Computed values

According to GW (G0W0@PBEsol), rutile TiO2 (P42/mnm) (-2% uniaxial strain along [100]) (remark: doubtful: the step to a band edge, which was taken from another method's bands, may not hold here) has a calculated band gap of 3.2 eV. As measured, unstrained TiO2 (rutile, P42/mnm) has a band gap of 3.05 eV (approximate).

According to LDA, rutile F₂Mg (P4₂/mnm, tetragonal) (under uniaxial strain of -3% in the [100] direction) has a calculated band gap of 6.8 eV. Experimentally, unstrained F2Mg (P42/mnm) has a band gap of 12.4 eV (reflectance).

At the HSE06@PBE level, GeO₈SiSn₂ (Cmmm, orthorhombic) (under uniaxial strain of +1.2% in the [001] direction) shows a calculated band gap of 3.2 eV.

At the LDA level, Be3CdO4 (Pm) (on the lattice of Be3ZnO4) shows a calculated band gap of 2.6 eV.

At the PBE0 level, Ba4GeSeTe4 (R3m) shows a calculated band gap of 2.0 eV.

According to revPBE, cubic NbO₃Sr (5 GPa) has a calculated band gap of 0.0 eV.

At the LDA level, BrHgMgSb (R3m, rhombohedral) shows a calculated band gap of 0.0 eV.

At the LDA level, HfS₂ (hafnium sulfide) (P3̄m1, trigonal) (same cell size and shape as HfSe₂) shows a calculated band gap of 1.1 eV. In the lab, unstrained HfS2 (P-3m1) shows a band gap of 1.96 eV (indirect).

At the LDA level, N₂PbSi (P3m1, trigonal) ((0001)-plane biaxial strain: -1%) shows a calculated band gap of 0.7 eV.

At the HSE06@PBE level, InGaN₂ (indium gallium nitride) (P4̄m2, tetragonal) ((001)-plane biaxial strain: +1%) shows a calculated band gap of 1.3 eV. In the lab, In0.5Ga0.5N (alloy, wurtzite, P63mc) shows a band gap of 1.75 eV (film, 295 K, optical absorption).

At the optB88-vdW level, NbTi3Si4 (Pmmm) shows a calculated band gap of 0.0 eV.

According to HSE06@PBE, Mo₂S₃Te (P3m1, trigonal) ((0001)-plane biaxial strain: -3%) has a calculated band gap of 1.1 eV.

According to LAK, CN₃Ti₈ (P2/m, monoclinic) (9 GPa) has a calculated band gap of 0.0 eV.

According to GW (G0W0@PBE), GaN (gallium nitride) (P6̄m2, hexagonal) has a calculated band gap of 2.3 eV. In the lab, GaN (P63mc) shows a band gap of 3.44 eV (direct).

According to HSE06@PBE, O₂Si (Pccn, orthorhombic) has a calculated band gap of 7.5 eV. In the lab, O2Si (phase not stated) shows a band gap of 8.8 eV (approximate value).

At the r2SCANh level, Pd₃Nb₂S₈ (palladium niobium sulfide) (Pbam, orthorhombic) (-2.25% (001) biaxial strain, out-of-plane dimension fixed) shows a calculated band gap of 1.3 eV.

At the RPBE level, InGaPSb (P3m1) (+2.4% biaxial strain in the (0001) plane, other dimensions held) shows a calculated band gap of 0.0 eV.

At the HSE06@PBE level, InGaAlSb₃ (indium gallium aluminum antimonide) (Imm2, orthorhombic) shows a calculated band gap of 0.9 eV.

According to HSE06, CaMgZn₄As₄ (calcium magnesium zinc arsenide) (P2/m, monoclinic) ((001)-plane biaxial strain: -2.4%) has a calculated band gap of 0.5 eV.

At the GFN1-xTB (tight binding) level, a 2D sheet of W₃MoS₈ (tungsten molybdenum sulfide) shows a calculated band gap of 1.9 eV.

At the rev-vdW-DF2 level, BaTaO₃ (barium tantalum oxide) (Pm3̄m, cubic) shows a calculated band gap of 0.0 eV.

At the PBE0@PBE level, Mg₂S₃Te₃Zn₄ (P3m1, trigonal) shows a calculated band gap of 2.2 eV.

At the LDA level, In₃GaTe₄ (indium gallium telluride) (I422, tetragonal) ((001)-plane biaxial strain: +3%) shows a calculated band gap of 0.0 eV.

At the HSEsol level, Cd₄Se₄TeZn (R3m, rhombohedral) (under uniaxial strain of +1% in the [0001] direction) shows a calculated band gap of 0.6 eV.

According to HSE06, Mg2STe (P3m1) has a calculated band gap of 2.4 eV.

At the HSEsol level, AsCuS₂ (P3m1, trigonal) shows a calculated band gap of 1.2 eV.

At the PBEsol level, intermetallic Cu₃Al (P6₃/mmc, hexagonal) shows a calculated band gap of 0.0 eV.

At the WC level, KNbSe₃ (potassium niobium selenide) (R3m, rhombohedral) shows a calculated band gap of 0.1 eV.

At the HSE03 level, rock-salt NY shows a calculated band gap of 0.9 eV. In experiments on it, the band gap is 1.5 eV.

At the PBE level, CdSSeZn (P3m1, trigonal) shows a calculated band gap of 0.6 eV. In experiments on Cd0.5Zn0.5S0.5Se0.5 (wurtzite, P63mc), the band gap is 2.45 eV (film, 300 K, optical transmission).

At the HSE06@PBE level, MgZn₃Te₄ (magnesium zinc telluride) (P3m1, trigonal) shows a calculated band gap of 2.0 eV. In experiments on MgZn3Te4 (alloy, F-43m), the band gap is 2.4 eV (UV-vis-NIR transmittance).

According to r2SCAN, MgSTe₅Zn₅ (P3m1, trigonal) has a calculated band gap of 1.1 eV.